Calculated properties

1. platinum digermanide [Pnnm], neutral Pt monovacancy (VPt), 24-atom cell, Pt-rich: GGA-PBE (remark: doubtful: it includes the strain energy of another functional's geometry) formation energy 2.02 eV
2. Cd4HgS5 [I-4m2]: PET-OMAD-S (machine-learned potential) lowest optical phonon at the zone centre (negative if imaginary) 29.27 cm⁻¹
3. VZn3 [Pm-3m], Cr dopant on a vanadium site (Cr_{V}), 1 in 8: RPBE (remark: doubtful) density of states within about 0.4 eV of the Fermi level 0.487 states/eV per atom, spin polarisation near the Fermi level 3.96 %, net spin moment of the cell 0.322 μB, largest spin moment on one atom 2.220 μB
4. LaAgSb2 [P4/nmm], Bi dopant on a Sb site (BiSb) (4-fold site), 6.25% Bi: GGA-PBEsol lattice constant a 4.386 Å, lattice constant c 10.66 Å, mean distance from the doped site to its 4 nearest neighbours 2.920 Å, change in volume per atom 0.377 %
5. RbTl3Ga4Se4Te4 [C222]: MACE-MPA-0 (machine-learned potential) volume 31.4 Å³/atom
6. In2GaSb3 [P3m1], (11-20) surface, 6.8 Å film: PET-OMat-S (machine-learned potential) surface energy 0.37 J/m2
7. C [R-3m], sheet, 3 layers: r²SCAN work function 4.35 eV [observed: C (graphene, P63/mmc): work function 4.6 eV (monolayer)]
8. CsYCdN2 [P-4m2]: r²SCAN volume 24.8 Å³/atom
9. Be10HfZr [P6/mmm], neutral Be vacancy (site 3 of 3), 36-atom cell, from the pure elements: GGA-PBEsol (remark: doubtful: it includes the strain energy of another functional's geometry) formation energy 2.59 eV
10. IrNiSi2 [Pmn21], neutral H interstitial, 32-atom cell: GGA-PBE largest shift of a host atom 0.161 Å
11. Li4NiPdAs4 [C2/m], (100) surface, 6.3 Å film: PET-OMat-S (machine-learned potential) surface energy 0.25 J/m2
12. ZrCuSiAs(100) surface [P4/nmm], 3.6 Å film: GGA-PBE work function 4.77 eV
13. cobalt monogermanide(110) surface [Pm-3m], 10.2 Å film: MACE-MPA-0 (machine-learned potential) surface energy 0.52 J/m2
14. W2S3Se [Pm], ultrathin sheet, 1 layer: HSE06@PBE electron affinity 3.41 eV
15. Mg3Ag5 [C222]: GGA-PBE density of states within about 0.4 eV of the Fermi level 0.286 states/eV per atom
16. GaAl4As5 [Imm2]: HSE06@PBE calculated band gap 2.07 eV
17. LiAgF4(001) surface [P21/c], 4.0 Å film: HSE06@PBE calculated smallest direct gap 3.755 eV
18. Cs2TiBrICl4(100) surface [I4mm], 7.4 Å film: GGA-PBE ionization potential 6.25 eV
19. 4H-zinc sulfide(11-20) surface, 5.7 Å film: GGA-PBEsol mean distance to the nearest neighbour 2.262 Å, distance between the film's outermost nuclei 4.061 Å, shortest distance between two atoms 2.234 Å
20. Sr2Bi [I4/mmm]: PET-OMat-S (machine-learned potential) volume 40.2 Å³/atom [observed: volume 36.98 Å³/atom (diffraction)]
21. tetragonal SrZrO3 [I4/mcm]: revPBE volume 14.4 Å³/atom [observed: SrZrO3 (Pnma): volume 13.79 Å³/atom (diffraction)]
22. HfNbCN [P4/mmm]: PET-OMat-S (machine-learned potential) elastic constant C44 100.7 GPa
23. PbSn4Te5(110) surface [I4/mmm], 12.9 Å film: GGA-PBE surface energy 0.09 J/m2
24. MgCdSe2 [P3m1], P dopant on a Se site (PSe) (next to 1 Cd and 3 Mg), 5.56% P: GGA-PBEsol (remark: doubtful) net spin moment of the cell 0.487 μB, largest spin moment on one atom 0.210 μB
25. Nb3Au2(001) surface [I4/mmm], 7.6 Å film: GGA-PBEsol work function 4.84 eV
26. ZrTi3Te4P2, neutral Ti vacancy (site 3 of 3) in a sheet, 20-atom cell: GGA-PBE density of states within about 0.4 eV of the Fermi level 0.530 states/eV per atom
27. GaInO3(0001) surface [R-3], 18.8 Å film: GGA-PBE ionization potential 6.28 eV
28. GaAlPSb [Cm], Ni dopant on an Al site (NiAl), under -1.5% of biaxial strain in the (10-10) plane (on the ordered crystal's own axes), 1 in 9: HSE calculated gap between filled and empty levels 0.000 eV, net spin moment of the cell 1 μB, largest spin moment on one atom 0.844 μB
29. Ni2TlS2(101) surface [I4/mmm], 10.7 Å film: r²SCAN surface energy 0.44 J/m2
30. ZrBr3Cl [P1]: PBE+D3(BJ) energy of mixing from ZrCl4 and ZrBr4 in the P2/c structure 2.231 meV/atom
31. Al2SiO5 [Cmcm], neutral H interstitial (H_{i}), 48-atom cell: GGA-PBEsol largest shift of a host atom 0.328 Å
32. zinc blende cadmium sulfide [F-43m]: WC formation energy -0.66 eV/atom [observed: formation enthalpy -148 kJ/mol (give or take 0.022, at 298 K, by oxide melt solution calorimetry)]